Calculated properties

Ta2O5 (tantalum pentoxide) (space group Pmmn, orthorhombic), (010) surface, 6.5 Å thin film by DFT-PBEsol => mean distance to the nearest neighbour 1.918 Å, distance between the film's outermost nuclei 4.506 Å, shortest distance between two atoms 1.870 Å
Zn4S3Se (space group P3m1), (11-20) surface, 7.6 Å film by PBE+D3 => ionization potential 6.03 eV
W2CSi (space group P-6m2), (11-20) surface, 7.4 Å film by DFT-PBE (remark: doubtful: it includes the strain energy of another functional's geometry) => surface energy 2.60 J/m2
GePtSiZr (space group Pmm2, orthorhombic) by MACE-MPA-0 (machine-learned potential) => elastic Debye temperature 309.4 K
In2N4ScY (space group Pmm2, orthorhombic) by PET-OMat-S (machine-learned potential) => bulk modulus 158 GPa
HfO4W (space group P21, monoclinic), (100) surface, 9.8 Å thin film by rSCAN (remark: doubtful: it includes the strain energy of another functional's geometry) => surface energy 1.39 J/m2
beta-GaSe (space group P63/mmc), sheet, 3 layers by PBE+D3(BJ) => ionization potential 5.33 eV [experimental value: GaSe (P-6m2): ionisation energy = 5.4 eV (ultraviolet photoemission in ultrahigh vacuum)]
Rh2S3 (rhodium(III) sulfide) (space group R-3c, rhombohedral), (0001) surface, 5.3 Å thin film by LAK (remark: doubtful: it includes the strain energy of another functional's geometry) => surface energy 0.88 J/m2
Al2CoCu (space group P4/mmm, tetragonal), (110) surface, 12.2 Å thin film by vdW-DF-cx => calculated band gap 0.00 eV
GeSi2C2Sn (space group I-4m2), Bi substituting for Ge, 1 in 5 by SevenNet-l3i5 (machine-learned potential) (remark: doubtful: it relaxed to a cell whose proportions differ from the given one's by over 8%) => substitution energy 1.62 eV
NiAs-type SnCu (space group P63/mmc) by DFT (LDA) => volume 17.9 Å³/atom [experimental value: volume = 19.33 Å³/atom (diffraction)]
MoSe4W (space group P-6m2, hexagonal) by HSE06@PBE => calculated widest gap near the Fermi level 1.386 eV, calculated gap between filled and empty levels 1.386 eV [experimental value: Mo0.5W0.5Se2 (monolayer, P63/mmc): optical gap = 1.57 eV (monolayer, 300 K, photoluminescence)]